DFT results

## orthorhombic calcium manganate (Pnma, orthorhombic)
PBEsol+DMFT at 600 K, paramagnetic results
maximum instantaneous local moment along a single axis (DMFT): 3.13 μ_B
largest long-lived local moment along one axis in paramagnetic DMFT: 2.9 μ_B
PM-phase electronic gap within DMFT: 1.6 eV
experiment: optical gap = 1.55 eV (at room temperature, from the onset of optical conductivity)

## rhombohedral NaZr2AsTe2 (R-3m, rhombohedral)
r2SCAN+rVV10 results
magnetic moment: 0.0 Bohr magnetons per atom

## rock salt silver(I) chloride (Fm-3m, cubic)
DD-r2SCANH with spin-orbit coupling results
theoretical energy band gap: 3.2 eV
experiment: band gap = 3.25 eV (0 K, indirect)

## tetragonal Cr2ReO6 (P42/mnm, tetragonal)
DFT (PBE) results
magnetic moment: 0.1 Bohr magnetons per atom

## HfRuAl (Pnma)
r2SCAN meta-GGA results
atomic volume: 17 Å³/atom

## tetragonal MgNiBN (P4/nmm, tetragonal)
DFT (PBE) results
magnetic moment: 0.0 Bohr magnetons per atom

## rhombohedral Ra2AuP (R-3m, rhombohedral)
r2SCAN meta-GGA results
crystal density: 7.11 g/cm3
formation energy ΔEcp relative to the most competing phases: 31 meV per atom
cohesive energy: 3.36 eV per atom

## tetragonal CsCaSb (P4/nmm, tetragonal)
DFT (PBE) results
atomic volume: 44 Å³/atom

## LiCrPO4 (Fdd2)
r2SCAN+U+rVV10 results
maximum on-site magnetic moment: 3.06 μ_B
magnetic polarization J: 0.00 T
energy gain of the FM state over the most stable alternative spin configuration: -3 meV per magnetic atom

## rhombohedral V2ClF3 (R-3m, rhombohedral)
r2SCAN meta-GGA results
crystal density: 3.31 g/cm3
formation energy ΔEcp relative to the most competing phases: 79 meV per atom
cohesive energy: 4.84 eV per atom

## tetragonal PaAs2 (P4/nmm, tetragonal)
r2SCAN meta-GGA results
rigidity modulus: 63 GPa
Young modulus: 160 GPa

## tetragonal V2Ga5 (P4/mbm, tetragonal)
DFT (PBE) results
rigidity modulus: 77 GPa
Young modulus: 189 GPa

## monoclinic CuNi(TeO3)2 (P21/c, monoclinic)
r2SCAN+U results
remark: the magnetic order is undecided
maximum on-site magnetic moment: 1.69 μ_B
magnetic polarization J: 0.00 T
energy gain of the FM state over the most stable alternative spin configuration: -11 meV per magnetic atom

## orthorhombic BaCd2TlSb3 (Imm2, orthorhombic)
r2SCAN+rVV10 results
atomic volume: 31 Å³/atom

## BaCaCl4 (P21/m)
r2SCAN+rVV10 results
magnetic moment: 0.0 Bohr magnetons per atom

## monoclinic Y3SbSe6 (C2/m, monoclinic)
r2SCAN+rVV10 results
ΔHf: -1.7 eV per atom

## tetragonal Eu2H2ICl (P4mm, tetragonal)
r2SCAN meta-GGA results
crystal density: 5.86 g/cm3
formation energy ΔEcp relative to the most competing phases: 15 meV per atom
cohesive energy: 3.47 eV per atom

## hexagonal rubidium beryllium phosphate (P63, hexagonal)
r2SCAN+rVV10 results
ΔHf: -2.7 eV per atom

## rhombohedral CsCuF6 (R-3m, rhombohedral)
r2SCAN meta-GGA results
atomic volume: 17 Å³/atom

## orthorhombic HfCuSi (Pnma, orthorhombic)
DFT (PBE) results
atomic volume: 15 Å³/atom

## tetragonal LuNbCo2Sb2 (I-42d, tetragonal)
DFT (PBE) results
ΔHf: -0.6 eV per atom

## rhombohedral Mn2NbVO6 (R3, rhombohedral)
r2SCAN meta-GGA results
ΔHf: -2.5 eV per atom

## chalcopyrite silver gallium diselenide
r2SCAN+rVV10 results
ΔHf: -0.5 eV per atom
experiment: formation enthalpy = -239.4 kJ/mol, or -0.6203 eV/atom (298 K, EMF)

## trigonal Fe8O9 (P-3, trigonal)
r2SCAN+U results
maximum on-site magnetic moment: 3.97 μ_B
magnetic polarization J: 0.00 T
energy gain of the FM state over the most stable alternative spin configuration: -44 meV per magnetic atom

## β-Li3PO4 (Pmn21)
DFT (PBE) results
ΔHf: -2.4 eV per atom
experiment: formation enthalpy = -2096 kJ/mol (powder, 298.15 K, evaluated thermochemical data)

## rhombohedral Ca3MnS4 (R-3m, rhombohedral)
r2SCAN meta-GGA results
ΔHf: -2.1 eV per atom

## Li3BO3 (P-1)
r2SCAN meta-GGA results
atomic volume: 9 Å³/atom
experiment: Li3BO3 (P21/c): volume = 8.74 Å³/atom (diffraction)

## monoclinic Cs3LaBr6 (P21/c, monoclinic)
r2SCAN+rVV10 results
ΔHf: -2.1 eV per atom

## tetragonal ScNi4As2 (P42/mnm, tetragonal), double counting: fixed, kelvin: 600
PBEsol+DMFT at 600 K with a fixed double counting results
spectral weight on magnetic ions normalised to the total at the poorer edge of the DMFT energy gap, assigned 0 if there is no gap or a broad band sets it: 0.0 %

## tetragonal LaIr2Si2 (P4/nmm, tetragonal)
r2SCAN meta-GGA results
theoretical energy band gap: 0.0 eV
experiment: band gap = 0 eV (a metal, no gap)

## monoclinic HfSnF6 (C2/m, monoclinic)
r2SCAN+rVV10 results
atomic volume: 15 Å³/atom

## pre-perovskite PbTiO3 (I4/m)
r2SCAN+rVV10 results
K0: 74 GPa
experiment: PbTiO3 (tetragonal perovskite, P4mm): bulk modulus = 88 GPa (single crystal, Brillouin light scattering)